Within HSE06 hybrid DFT, V2PdCu (No. 123) is found to have a formation enthalpy of 0.0 eV per atom.
CaLaCuSSe2 (Cmcm) was studied in DFT (PBEsol), where its Debye temperature (elastic) equals 262.6 K and its hole effective mass (harmonic mean over directions) equals 0.708 mₑ.
Co2NiSn (P4/mmm) (on the lattice of Co2NiGa) was studied in HSE06 hybrid DFT, where its DOS within ~0.2 eV of EF equals 0.306 states/eV per atom, its spin polarisation of the electronic states near the Fermi level equals -0.54 % and its largest local magnetic moment (spin contribution) equals 1.837 μ_B.
Within DFT (PBEsol), Nb4GaC2P (No. 187) (at 1.5 GPa) is found to have a DOS within ~0.2 eV of EF of 0.369 states/eV per atom.
HfZrPtSe6 (No. 8) was studied in DFT-LDA (remark: doubtful: it includes the strain energy of another functional's geometry), where its formation enthalpy equals -1.0 eV per atom.
LaPd2Sb (No. 225) was studied in PBEsol+SOC, where its DOS within ~0.2 eV of EF equals 0.375 states/eV per atom and its Fermi velocity averaged over the Fermi surface equals 5.200 10⁵ m/s.
Within r2SCAN meta-GGA, magnesium gallium selenide (No. 111) (fixed MgIn2Se4 cell) is found to have a computed VBM–CBM gap of 1.2 eV. Experimentally, unstrained MgGa2Se4 (defect chalcopyrite-like, tetragonal, I-4) has a band gap of 2.96 eV (powder, 300 K, UV-Vis-NIR diffuse reflectance).
Within r²SCAN+D3(BJ), CTe2 (Pbcn) is found to have a formation enthalpy of 1.1 eV per atom.
YZrNO2 (No. 24) (at 8 GPa) was studied in HSE06 hybrid DFT, where its volume per atom equals 13 Å^3/atom.
Within r2SCAN meta-GGA, CoPd2PtTe6 (R-3) is found to have a mass per unit volume of 8.803 g/cc, a mean nearest-neighbour distance of 2.619 angstrom, a length of lattice vector a of 6.947 angstrom, a c lattice constant of 16.69 angstrom and an average Te-site bond length (4 nearest neighbors) of 2.716 angstrom.
CrV2ZnN (P4/mmm) was studied in DFT (PBEsol) (remark: doubtful), where its magnetization M equals 0.1 Bohr magnetons per atom.
Rb2Na2Ag2SbP (No. 6) was studied in PET-MAD-S 1.6+D3(BJ) (machine-learned potential), where its bulk modulus K equals 26 GPa.
Within r2SCAN meta-GGA, TiPdGe (No. 62) is found to have a length of lattice vector a of 6.401 angstrom, a b-axis lattice constant of 3.846 angstrom, a c lattice constant of 7.555 angstrom, a mass per unit volume of 8.105 g/cc, a mean nearest-neighbour distance of 2.524 angstrom and a shortest Ti nearest-neighbour distance of 2.656 angstrom. Experimentally, it has a = 6.371, b = 3.857, c = 7.537 Å (X-ray diffraction, on the paper's own axes).
Mn2CoPtNi2 (No. 99) was studied in DFT-LDA, where its magnetization M equals 1.2 Bohr magnetons per atom.
Within HSE06 hybrid DFT, ScPd2Al3 (No. 191) is found to have a computed VBM–CBM gap of 0.0 eV.
Cr3IrN (No. 221) was studied in PET-OMat-S (machine-learned potential), where its formation enthalpy equals -0.3 eV per atom.
Within r2SCAN meta-GGA, ZnIn4P4S (No. 160) is found to have a length of lattice vector a of 4.127 angstrom, a c lattice constant of 50.18 angstrom, a mass per unit volume of 4.581 g/cc and a mean nearest-neighbour distance of 2.483 angstrom.
Within HSE06 hybrid DFT, BWO (No. 41) (under biaxial strain of -4.5% in the (001) plane, other dimensions fixed) (remark: doubtful) is found to have a hole effective mass (harmonic mean over directions) of 1.626 mₑ.
Within r2SCAN meta-GGA, Fe2Pt4SeS3 (Cm) is found to have a volume per atom of 15 Å^3/atom.
Within rVV10, C9H3BCl4F2N2 (No. 2) (at 3 GPa) (remark: doubtful) is found to have a hole effective mass (harmonic mean over directions) of 2.068 mₑ.
Cs2PtC6N6 (No. 162) was studied in DFT (PBEsol) (remark: without LO-TO splitting), where its top zone-centre optical mode equals 2253 1/cm.
HgMn3S2Te2 (No. 8) (fixed HgZn3S2Te2 cell) was studied in HSE06 hybrid DFT, where its magnetization M equals 1.9 Bohr magnetons per atom.
Within HSE06+D3, C3H9ClSi (No. 11) (under +1.8% shear between [001] and [010]) is found to have an electron band mass of 0.55 mₑ.
Sr3Zn4Si2 (No. 12) (ε_biax = +0.75% in the (001) plane) was studied in r2SCAN meta-GGA, where its DOS within ~0.2 eV of EF equals 0.440 states/eV per atom, its strain energy equals 0.673 meV atom⁻¹ and its mean in-plane stress (negative in compression) equals 0.792 GPa.